First-principles data

compound & symmetry & system & functional & remark & result & measured \\
\hline
CuNi2O4 & Fd-3m & - & MACE-MPA-0 (machine-learned potential) & - & isotropic shear modulus μ (Hill approximation) 42.55 GPa; Young's modulus E in the Hill approximation 115.8 GPa; C11 166.6 GPa; C12 125.2 GPa; C44 68.70 GPa; polycrystalline Poisson's ratio ν (Hill average) 0.361 & - \\
SiSSe & I2$_1$2$_1$2$_1$ & lattice fixed to that of GeSSe & HSE06@PBE & - & calculated smallest direct gap 3.503 eV & - \\
titanium orthosilicate & P2 & +3% strain applied along the [001] axis & GGA-PBEsol & - & minimum optical phonon frequency ω$_{min}$ at the Γ point (imaginary modes negative) 33.99 cm-1 & - \\
Al$_3$AsSe$_3$ & R3m & - & r²SCAN & - & calculated E$_{gap}$ 0.0 eV & - \\
TaSiCSn & Pmm2 & - & GGA-PBEsol & without LO-TO splitting & highest-frequency Γ mode without LO–TO splitting 817 cm-1 & - \\
Ga3P2As & P3m1 & - & PW91 & - & hole effective mass m$_h$* harmonically averaged over directions 0.171 m₀ & - \\
Pb$_{11}$Bi & Pmm2 & - & SCAN & - & volume per atom 30 A^3/atom & - \\
Na2MgSiO4 & C2221 & - & r²SCAN & - & density 2.646 g/cm³; mean NN distance 1.837 Å; length of lattice vector a 7.573 Å; unit-cell parameter b 7.648 Å; lattice parameter c 7.035 Å; average distance from the Mg site to its 4 nearest neighbors 1.940 Å & - \\
La$_4$HfTi$_3$O$_{14}$ & R$\bar{3}$m & ε$_{biax}$ = -2.4% in the (0001) plane & GGA-PBEsol & - & calculated E$_{gap}$ 3.0 eV & - \\
Ti2MoVSi4 & Pmm2 & - & GGA-PBE & - & density 5.076 g/cm³; mean NN distance 2.579 Å; length of lattice vector a 2.934 Å; unit-cell parameter b 8.026 Å; lattice parameter c 4.931 Å; average distance from the Mo site to its 12 nearest neighbors 2.730 Å & - \\
InScO3 & R3c & on the lattice of InAlO3 & GGA-PBEsol & - & calculated smallest direct gap 3.715 eV & - \\
Ba$_2$Ni$_3$F$_{10}$ & C2/m & - & r²SCAN & - & maximum local spin moment 1.760 μ_B & - \\
Ba$_2$Sc$_2$MnO$_6$ & I4/mmm & - & PET-OMat-S (machine-learned potential) & without LO-TO splitting & highest-frequency Γ mode without LO–TO splitting 726 cm-1 & - \\
In$_4$PAs$_2$Sb & Pmm2 & - & PET-OMAD-S (machine-learned potential) & - & isotropic shear modulus μ (Hill approximation) 23.55 GPa; Young's modulus E in the Hill approximation 61.35 GPa; polycrystalline Poisson's ratio ν (Hill average) 0.303; Vickers hardness (empirical model) 3.556 GPa; aggregate compressional wave velocity V$_P$ 3.902 km/s; polycrystalline shear wave velocity 2.075 km/s & - \\
Bi$_2$MoO$_6$ & Cmce & 8 GPa & MACE-MPA-0 (machine-learned potential) & - & volume per atom 13 A^3/atom & Bi2MoO6 (Pca21) at ambient pressure: volume = 13.64 Å³/atom (diffraction) \\
Hf$_2$PtS$_5$Se & - & sheet, uniaxially strained in-plane by +2%, normal to a shortest lattice vector & r²SCAN & doubtful & VBM depth below vacuum 6.2 eV & - \\
Al2AsSb & P4/mmm & - & TPSS & - & N(E) within ~0.2 eV of E$_F$ 0.520 states/eV per atom & - \\
molybdenum trioxide & - & sheet & TPSS & - & calculated smallest direct gap 2.854 eV & - \\
InGa$_3$O$_6$ & Cm & 6 GPa & MACE-MPA-0 (machine-learned potential) & - & volume per atom 11 A^3/atom & - \\
Mg$_2$ZnO$_3$ & Immm & ε$_{biax}$ = +1.5% in the (001) plane & GGA-PBE & doubtful & hole effective mass m$_h$* harmonically averaged over directions 2.385 m₀ & - \\
AgAl & Pmmn & +2.4% biaxial (010) strain at constant perpendicular cell length & r²SCAN & doubtful: it includes the strain energy of another functional's geometry & E$_{strained}$ − E$_{unstrained}$ 26.60 meV per atom & - \\
In$_2$SbBr & P$\bar{6}$m2 & 1.5 GPa & PBE+D3 & - & N(E) within ~0.2 eV of E$_F$ 0.329 states/eV per atom & - \\
Nb$_3$CN$_2$ & P$\bar{3}$m1 & ε$_{biax}$ = +2.4% in the (0001) plane & GGA-PBEsol & - & length of lattice vector a 3.182 Å; lattice parameter c 7.469 Å; density 8.082 g/cm³; mean NN distance 2.208 Å; shortest center-to-vertex distance in the C coordination polyhedron 2.211 Å; longest center-to-vertex distance in the C coordination polyhedron 2.211 Å & - \\
rock-salt ZnTe & Fm-3m & - & GGA-PBE & - & aggregate compressional wave velocity V$_P$ 3.482 km/s; polycrystalline shear wave velocity 1.734 km/s; Debye temperature (elastic) 200.7 K & ZnTe (F-43m): longitudinal speed of sound = 3.8 km/s (298 K); ZnTe (cubic, F-43m): Debye temperature = 225 K (single crystal) \\